Calculated properties

LDA predicts that antiperovskite La₃InN has a volume of 25.3 Å^3/atom. As measured, it has a volume of 26.96 Å³/atom (diffraction). PBEsol gives Zr₂NbCN₂ in P3̄m1 a volume of 11.6 Å^3/atom. PBEsol gives IrAl₃ in P6₃/mmc a volume of 15.3 Å^3/atom. PBE+D3(BJ) predicts that InP (ε_[111] = -0.5%, uniaxial) has a volume of 25.4 Å^3/atom. When unstrained InP (F-43m) is measured, the volume is 25.03 Å³/atom (diffraction). PBEsol predicts that fluorite-type PtAl2 in Fm-3m (+3% biaxial strain in the (110) plane) has a volume of 17.4 Å^3/atom. In the lab, unstrained PtAl2 (Fm-3m) shows a volume of 17.20 Å³/atom (diffraction). PBEsol gives Zn₄Te₃O in P4̄3m a volume of 23.1 Å^3/atom. WC predicts that LuBSe₃ in R3̄c has a volume of 23.7 Å^3/atom. SCAN predicts that Na₂Te in Fm3̄m (ε_[110] = +0.8%, uniaxial) has a volume of 32.0 Å^3/atom. In the lab, unstrained Na2Te (Fm-3m) shows a volume of 32.42 Å³/atom (diffraction). SCAN gives rhombohedral LaAlO₃ in R3̄c (under 2 GPa pressure) a volume of 10.7 Å^3/atom. In experiments on LaAlO3 (R-3c) at ambient pressure, the volume is 11.05 Å³/atom (diffraction). PBEsol gives gray tin (Sn) (ε_[110] = -2.4%, uniaxial) a volume of 34.4 Å^3/atom. In experiments on unstrained Sn (Fd-3m), the volume is 34.19 Å³/atom (diffraction). EAM (force field) predicts that Zr₂Ni in I4/mcm has a volume of 17.8 Å^3/atom. When Zr2Ni (I4/mcm) is measured, the volume is 18.47 Å³/atom (diffraction). AM05 gives ZrSnS₄ in I4̄ a volume of 29.9 Å^3/atom. PET-OMat-S+D3(BJ) (machine-learned potential) predicts that YPS₄ in I4̄ has a volume of 22.3 Å^3/atom. Measurements on YPS4 (I41/acd) find a volume of 22.47 Å³/atom (diffraction). LDA predicts that D022 TiAl₃ (ε_[001] = -0.8%, uniaxial) has a volume of 14.9 Å^3/atom. PET-OMAD-S (machine-learned potential) gives Na₃LiO₂ in Pn3̄m a volume of 12.9 Å^3/atom. PET-OMAD-S (machine-learned potential) gives La3Zn2Ag in P-3m1 a volume of 25.6 Å^3/atom. r2SCAN gives BP in Fm3̄m a volume of 10.1 Å^3/atom. Measurements on BP (F-43m) find a volume of 11.77 Å³/atom (diffraction). PBE predicts that 2H-Ge (under 3 GPa pressure) has a volume of 22.9 Å^3/atom. In experiments on Ge (Fd-3m) at ambient pressure, the volume is 22.64 Å³/atom (298 K, diffraction). PBEsol predicts that CaZn₂P₂ in P3̄m1 has a volume of 18.5 Å^3/atom. Measurements on it find a volume of 19.31 Å³/atom (diffraction). PBE predicts that AlAs (biaxial ε∥ = -2%, (111) plane) has a volume of 22.9 Å^3/atom. Measurements on unstrained AlAs (F-43m) find a volume of 22.67 Å³/atom (diffraction). PBEsol gives Li₃Au in Fm3̄m a volume of 15.0 Å^3/atom. In experiments on it, the volume is 15.64 Å³/atom (diffraction). revPBE gives NaNSe3 in R-3c (remark: doubtful: it relaxed to a cell whose proportions differ from the given one's by over 8%) a volume of 28.7 Å^3/atom. PW91 predicts that δ-AuSn in P6₃/mmc (biaxial ε∥ = -0.8%, (112̄0) plane) has a volume of 23.8 Å^3/atom. Measurements on unstrained AuSn (P63/mmc) find a volume of 22.35 Å³/atom (diffraction). PET-MAD-S 1.6 (machine-learned potential) gives In₂AlN₃ in P3̄m1 (ε_[0001] = -1.2%, uniaxial) a volume of 11.0 Å^3/atom. PET-MAD-S 1.6 (machine-learned potential) gives TiMoGe2 in P4mm a volume of 15.5 Å^3/atom. PBEsol+D3 gives wurtzite GaN in P63mc (-1.5% biaxial strain in the (0001) plane) a volume of 11.5 Å^3/atom. Measurements on unstrained GaN (P63mc) find a volume of 11.52 Å³/atom (diffraction). PBEsol predicts that KF in Fm-3m (at 9 GPa) has a volume of 15.7 Å^3/atom. In the lab, KF (Fm-3m) at ambient pressure shows a volume of 19.11 Å³/atom (diffraction). MS2 predicts that face-centered cubic Ti has a volume of 17.2 Å^3/atom. When Ti (P63/mmc) is measured, the volume is 17.66 Å³/atom (diffraction). RPBE predicts that B3 ZnO (biaxial ε∥ = -0.75%, (001) plane) has a volume of 12.7 Å^3/atom. Experiment gives unstrained ZnO (P63mc) a volume of 11.90 Å³/atom (298 K, diffraction). PBE gives ScAlN2 in P-4m2 a volume of 12.6 Å^3/atom. AM05 predicts that HfSiC₂ in P3m1 has a volume of 12.9 Å^3/atom. PET-OMAD-S (machine-learned potential) gives Hf₃TaC₄ in Pm3̄m a volume of 11.8 Å^3/atom.